DFT results

1. Ti4GaAl3 (Cmmm): DFT (r2SCAN) lattice constant a 5.607 Å, lattice constant b 11.22 Å, lattice constant c 4.039 Å, density 4.470 g/cm³, mean distance to the nearest neighbour 2.801 Å
2. monoclinic TiGeSi (C2/c): DFT (PBEsol) volume 14.6 Å³ per atom
3. Ag2Cu3 (R-3m): DFT-LDA density of states within about 0.2 eV of the Fermi level 0.288 states/eV per atom
4. beta-Si3N4, ε_biax = +2% in the (10-10) plane: DFT (PBEsol) hole mass (harmonic mean over directions) 0.996 m_e, mean in-plane stress, positive in tension 8.945 GPa
5. trigonal ordered Cd0.5Hg0.5Te (P3m1), under uniaxial strain of -1% in the [11-20] direction: DFT (r2SCAN) lowest optical phonon at the zone centre (negative if imaginary) 22.01 cm⁻¹
6. TaNb5As2P4 (Imm2): DFT (PBE) (remark: doubtful: it includes the strain energy of another functional's geometry) formation energy -0.89 eV per atom
7. Pb4Ge2Se4TeS (Amm2): MACE-MPA-0 (machine-learned potential) lowest optical phonon at the zone centre (negative if imaginary) -125.1 cm⁻¹
8. orthorhombic LiAgH2 (Pmn21): DFT (PBE) transverse speed of sound in a polycrystal 2.209 km/s, elastic Debye temperature 333.0 K
9. Sb2Te3, sheet, +4% uniaxial strain in its plane, at right angles to a shortest lattice vector: r²SCAN+D4 electron affinity 3.95 eV
10. trigonal GaIn2B3Sb6 (P3m1): PBEsol+D3(BJ) (remark: doubtful: it includes the strain energy of another functional's geometry) formation energy 0.43 eV per atom
11. orthorhombic CaZn3O4 (Amm2), ε_biax = +2% in the (010) plane: DFT-LDA volume 13.1 Å³ per atom
12. orthorhombic LaNiHgSi (Cmmm), lattice fixed to that of LaNiZnSi: DFT (PBE) density of states within about 0.2 eV of the Fermi level 0.643 states/eV per atom
13. ZrSnS4, sheet: DFT (PBEsol) electron affinity 6.29 eV
14. 4H-SiC, ε_biax = +2.4% in the (0001) plane, all other strains zero: DFT (PBE) mean distance to the nearest neighbour 1.912 Å, shortest distance from Si to its first shell of neighbours 1.908 Å, longest distance from Si to its first shell of neighbours 1.933 Å
15. tetragonal ZrO2: DFT (PBEsol) mean electron effective mass 0.75 electron masses
16. fluorite-type LaH2 (Fm-3m), under uniaxial strain of +1.5% in the [001] direction: DFT (PBE) volume 15.2 Å³ per atom [experiment: unstrained LaH2 (Fm-3m): volume = 15.09 Å³/atom (diffraction)]
17. PtNi4 (R-3m), +1% biaxial strain in the (0001) plane: PET-OMat-S (machine-learned potential) energy relative to the unstrained cell 3.133 meV/atom, mean in-plane stress, positive in tension 4.089 GPa
18. tetragonal SiZr2GeO8 (P-4m2): MACE-MPA-0 (machine-learned potential) volume 10.8 Å³ per atom
19. trigonal ordered GeS1.6Se0.4 (P-3m1): r²SCAN+rVV10 (remark: doubtful: it includes the strain energy of another functional's geometry) formation energy -0.30 eV per atom
20. monoclinic ordered Ge0.75Si0.25O2 (P2), [001], [010] shear strain component = +3%: DFT (PBE) energy relative to the unstrained cell 3.426 meV/atom, shear stress 4.021 GPa
21. V4CN3 (Cmmm): SevenNet-0 (machine-learned potential) (remark: doubtful: it relaxed to a cell whose proportions differ from the given one's by over 8%; without LO-TO splitting) highest zone-center phonon frequency 688 cm⁻¹
22. tetragonal Cd3Sn2Se2Te3 (I4mm), at 2 GPa: DFT (PBE) lattice constant a 4.263 Å, lattice constant c 30.04 Å, density 6.785 g/cm³, mean distance to the nearest neighbour 2.913 Å, mean distance from the Cd site to its 6 nearest neighbours 3.004 Å
23. orthorhombic Ge2InGa3S8 (C222): DFT (PBE) formation energy -0.33 eV per atom
24. trigonal HfCrTiN3 (P3m1): SCAN (remark: not the ground state) net magnetic moment 0.33 μB per atom
25. monoclinic RuCoNi2 (Cc), under uniaxial strain of +1.2% in the [100] direction: DFT (r2SCAN) net magnetic moment 1.02 μB per atom
26. tetragonal PtCuGa2 (P4/mmm): DFT (PBE) formation energy -0.27 eV per atom
27. tetragonal GaNbO4 (I-4m2): MACE-MPA-0 (machine-learned potential) elastic constant C44 41.50 GPa, Poisson's ratio (Hill average) 0.371, longitudinal speed of sound in a polycrystal 6.786 km/s, transverse speed of sound in a polycrystal 3.074 km/s, elastic Debye temperature 442.2 K
28. hexagonal Ti2CO (P-6m2): SevenNet-0 (machine-learned potential) elastic constant C44 88.01 GPa, Poisson's ratio (Hill average) 0.286, longitudinal speed of sound in a polycrystal 8.490 km/s, transverse speed of sound in a polycrystal 4.651 km/s, elastic Debye temperature 715.0 K
29. hexagonal Sm2VW3 (P63/mmc): DFT (PBE) formation energy 0.29 eV per atom
30. α-Ge3N4: DFT (PBEsol) (remark: without LO-TO splitting) highest zone-center phonon frequency 876 cm⁻¹ [experiment: Ge3N4 (Fd-3m): highest zone-centre phonon = 854 cm⁻¹ (polycrystal, Raman)]
31. monoclinic TiTaSi4 (C2/m): PW91 density of states within about 0.4 eV of the Fermi level 0.407 states/eV per atom
32. orthorhombic In2AlAs3 (Imm2): PET-MAD-S 1.6 (machine-learned potential) volume 26.4 Å³ per atom